Computed values

Pt2 Te1 [P63/mmc, #194], (0001) surface plane, 17.4-Å-thick slab; HISS; calculated energy band gap: 0.0 eV
TiCu2Ni3 [Imm2]; LDA (VWN); calculated energy band gap: 0.0 eV
AgF2 [Pbcn], (010) surface, 5.3 Å film; HSE06 hybrid DFT; calculated energy band gap: 0.6 eV [experiment: bulk AgF2 (alpha-AgF2, Pbca): band gap = 2.2 eV (ceramic, spectroscopic ellipsometry)]
CuZrF6 (copper(II) hexafluorozirconate) [C2/m, #12], (001) surface plane, 8.3-Å-thick slab; r2SCAN+D3(BJ)-ATM; calculated energy band gap: 1.4 eV
Mo1 Ru2 [P63/mmc, #194], (0001) surface plane, 19.6-Å-thick slab; HSE06 hybrid DFT; calculated energy band gap: 0.0 eV
Mo1 Nb2 W2 [Fmm2, #42], (110) surface plane, 5.2-Å-thick slab; HISS; calculated energy band gap: 0.0 eV
hexagonal cobaltous sulfide, (10-10) surface plane, 14.3-Å-thick slab; HSE06 hybrid DFT; calculated energy band gap: 0.0 eV
SiTe (silicon monotelluride) [C2, #5], 2D slab, 3 ML; HSEsol; calculated energy band gap: 0.9 eV [experiment: bulk SiTe (amorphous): optical gap = 1.24 eV (mobility edge to mobility edge transition, pump-probe reflectivity)]
Ir5CoAl4, (110) film, about 8 Å thick, with Cu for the outermost Co; HSE06 hybrid DFT; calculated energy band gap: 0.0 eV
TaNbRh6Co6Al2 [Imm2]; r2SCAN meta-GGA; calculated energy band gap: 0.0 eV
Ga1 La3 O1 [P4/mmm, #123], (110) surface plane, 8.0-Å-thick slab; rMS-RPBEl; calculated energy band gap: 0.0 eV
Al1 Au5 Zn4 [P4/mmm, #123]; r2SCAN meta-GGA; calculated energy band gap: 0.0 eV
Ga1 Mg2 Pt1 Sr1, (100) surface slab, about 9 Å thick, with aluminum in place of the outermost gallium; HISS; calculated energy band gap: 0.0 eV
Ag1 Te6 Ti3 [R-3, #148], (11-20) surface plane, 6.6-Å-thick slab; DFT (PBEsol); calculated energy band gap: 0.0 eV
Ba1 Co1 Si2, (100) surface slab, roughly 10 angstroms thick, using the ordered phase's crystallographic axes, outermost barium atoms replaced by lanthanum; HSE06 hybrid DFT; calculated energy band gap: 0.0 eV
In1 Ta4 [C2/m, #12], (100) surface plane, 13.5-Å-thick slab; r2SCAN+SOC; calculated energy band gap: 0.0 eV